{"compound": "TiCoSi", "space_group": "P-62m", "system": "-2% uniaxial strain along [1-100]", "method": "GGA-PBEsol", "average DOS within approximately ±0.2 eV of the Fermi level [states/eV per atom]": 0.680, "strain energy Es [meV/atom]": 4.136, "σ_uniaxial (tensile > 0) [GPa]": -5.344}
{"compound": "BaCrSb2", "space_group": "#139", "method": "r²SCAN", "average DOS within approximately ±0.2 eV of the Fermi level [states/eV per atom]": 0.670, "maximum site-projected spin moment [μ_B]": 3.741}
{"compound": "NbSe2", "system": "sheet, +3% uniaxial strain along a shortest lattice vector", "method": "WC", "average DOS within approximately ±0.2 eV of the Fermi level [states/eV per atom]": 0.685}
{"compound": "CoNi2RhAl4", "space_group": "#47", "method": "GGA-PBE", "average DOS within approximately ±0.2 eV of the Fermi level [states/eV per atom]": 0.527}
{"compound": "Pt2SSe3", "space_group": "Cm", "system": "+0.8% biaxial strain in the (100) plane", "method": "optB88-vdW", "average DOS within approximately ±0.2 eV of the Fermi level [states/eV per atom]": 0.198}
{"compound": "Co5Pd", "space_group": "#8", "system": "without spin polarization", "method": "r²SCAN", "average DOS within approximately ±0.2 eV of the Fermi level [states/eV per atom]": 2.749}
{"compound": "WHfCSi", "space_group": "#160", "system": "lattice fixed to that of WTiCSi", "method": "LDA", "average DOS within approximately ±0.2 eV of the Fermi level [states/eV per atom]": 0.521, "avg. Fermi velocity vF [10⁵ m/s]": 4.122}
{"compound": "TaC", "space_group": "P-62m", "system": "on the lattice of TaN", "method": "GGA-PBEsol", "average DOS within approximately ±0.2 eV of the Fermi level [states/eV per atom]": 0.666}
{"compound": "RuNiBi2", "space_group": "#164", "system": "(0001) in-plane biaxial strain of +0.8%", "method": "GGA-PBE", "average DOS within approximately ±0.2 eV of the Fermi level [states/eV per atom]": 0.737, "strain energy Es [meV/atom]": 1.172, "⟨σ∥⟩ (tension positive) [GPa]": 1.174}
{"compound": "LaCrGe3", "space_group": "P63/mmc", "system": "+1.5% biaxial strain in the (11-20) plane", "method": "GGA-PBE", "average DOS within approximately ±0.2 eV of the Fermi level [states/eV per atom]": 0.428, "degree of spin polarisation around EF [%]": -35.44, "maximum site-projected spin moment [μ_B]": 1.540, "strain energy Es [meV/atom]": 4.803, "⟨σ∥⟩ (tension positive) [GPa]": 2.714, "observed": "unstrained LaCrGe3 (hexagonal BaNiO3-type, P63/mmc): ordered moment = 1.22 μB (for Cr, neutron diffraction)"}
{"compound": "SmMn2AlAs", "space_group": "I4mm", "method": "GGA-PBEsol", "average DOS within approximately ±0.2 eV of the Fermi level [states/eV per atom]": 2.201, "degree of spin polarisation around EF [%]": 56.27, "maximum site-projected spin moment [μ_B]": 5.298}
{"compound": "Zn3Ge2", "space_group": "#127", "system": "at p = 4 GPa", "method": "GGA-PBEsol", "average DOS within approximately ±0.2 eV of the Fermi level [states/eV per atom]": 0.367}
{"compound": "ZrTi3MoN5", "space_group": "#160", "method": "GGA-PBEsol", "average DOS within approximately ±0.2 eV of the Fermi level [states/eV per atom]": 0.390}
{"compound": "PdNiSi2", "space_group": "P21/m", "system": "+1.5% biaxial strain in the (001) plane", "method": "GGA-PBEsol", "average DOS within approximately ±0.2 eV of the Fermi level [states/eV per atom]": 0.293, "strain energy Es [meV/atom]": 4.514, "⟨σ∥⟩ (tension positive) [GPa]": 3.688}
{"compound": "cubic SrFeO3", "system": "lattice fixed to that of BaFeO3", "method": "GGA-PBEsol", "average DOS within approximately ±0.2 eV of the Fermi level [states/eV per atom]": 0.233, "degree of spin polarisation around EF [%]": -23.26, "maximum site-projected spin moment [μ_B]": 2.865, "observed": "SrFeO3 (Pm-3m): ordered moment = 2.96 μB (for Fe, at 2 K, by neutron diffraction, on a single crystal)"}
{"compound": "rock-salt HfC", "space_group": "#225", "method": "GGA-PBE", "average DOS within approximately ±0.2 eV of the Fermi level [states/eV per atom]": 0.139}